DFT results

Q: What does r2SCAN+D3(BJ) give for C3H9In in P42/n?
A: The atomic volume is 9.7 Å3/atom.
In experiments on C3H9In (P42/n), the volume is 10.27 Å³/atom (100 K, diffraction).

Q: What does DFT (PBEsol) give for RuCo3GeSi3 in R3 (-3% biaxial strain in the (0001) plane, other dimensions held)?
A: The avg. NN distance rNN is 2.292 angstrom, the shortest center-to-vertex distance in the Co coordination polyhedron is 2.280 angstrom and the maximum first-shell Co–neighbour separation r_max is 2.827 angstrom.

Task: estimate the DFT-LDA result for BaPdGa6 in P4/mmm (+2% biaxial strain in the (001) plane, other dimensions held).
Answer: calculated band-gap energy 0.00 eV

Task: estimate the r2SCAN meta-GGA result for GeBi2Te4 in I-4m2.
Answer: theoretical density 7.065 g/cm³, avg. NN distance rNN 3.046 angstrom, cell parameter a 6.205 angstrom, c 12.22 angstrom and average of the 6 shortest interatomic distances from the Bi site 3.114 angstrom
Experimentally, GeBi2Te4 (trigonal, R-3m) has a density of 7.512 g/cm³ (calculated from X-ray cell).